## monoclinic V2O5 (divanadium pentoxide) (space group C2/m)
r2SCAN+rVV10 results
V/N: 13.3 A^3/atom
measured: V2O5 (Pmmn): volume = 12.80 Å³/atom (292 K, diffraction)

## cubic Hf2GeN4 (space group Fd-3m)
r2SCAN results
V/N: 12.2 A^3/atom

## monoclinic lithium iron oxide Li3FeO4 (space group P2/c)
r2SCAN+U results
V/N: 8.2 A^3/atom

## orthorhombic NO2Br (space group Pnma)
HSE06+D3 results
V/N: 19.9 A^3/atom

## monoclinic K2Fe2O3Se (space group C2)
r2SCAN results
V/N: 19.5 A^3/atom

## monoclinic cadmium iron fluoride CdFe2F6 (space group C2/m)
PBE results
V/N: 13.4 A^3/atom

## monoclinic MgB2O4 (magnesium metaborate) (space group C2)
PBE0 results
V/N: 9.8 A^3/atom

## α-TiNI (space group Pmmn)
rev-vdW-DF2 results
V/N: 20.8 A^3/atom
measured: volume = 20.68 Å³/atom (diffraction)

## Zr2TiSi6 (space group Cmcm)
PBE results
V/N: 16.0 A^3/atom

## monoclinic nitrogen(IV) oxide
r2SCAN+D4 results
V/N: 12.7 A^3/atom
measured: volume = 13.54 Å³/atom (228 K, diffraction)

## trigonal ScTiTaNbCN3 (space group P3m1)
r2SCAN results
V/N: 10.5 A^3/atom

## NaYS2 (space group P63mc)
HSE06 results
V/N: 22.9 A^3/atom
measured: NaYS2 (R-3m): volume = 22.49 Å³/atom (302 K, diffraction)